rev-vdW-DF2 predicts that beta-SnSe (+0.8% uniaxial strain along [001]) has a distance from Sn to its farthest first-shell neighbor of 3.030 Å and a mean lateral strain ε_lat of -0.225 %.
Experiment gives Ba2SnO4 (I4/mmm) a volume of 16.17 Å³/atom (diffraction). rigid-ion Morse (force field) predicts that K2NiF4-type Ba2SnO4 has a mean atomic volume of 16.4 A^3/atom.